compound	system	expt.	method	D(E) averaged from about 0.4 eV below to about 0.4 eV above E_F [states/eV per atom]	spin polarization P close to the Fermi level [%]	largest local spin magnetic moment μ_spin [Bohr magnetons]
cubic quadruple perovskite Mn7LaO12	P = 8 GPa	Mn7LaO12 (C2/m): ordered moment = 3.86 μB (for Mn, the largest, on the A-site manganese, at 1.5 K, by neutron diffraction, on a powder)	GGA-PBEsol	0.561	-32.10	3.666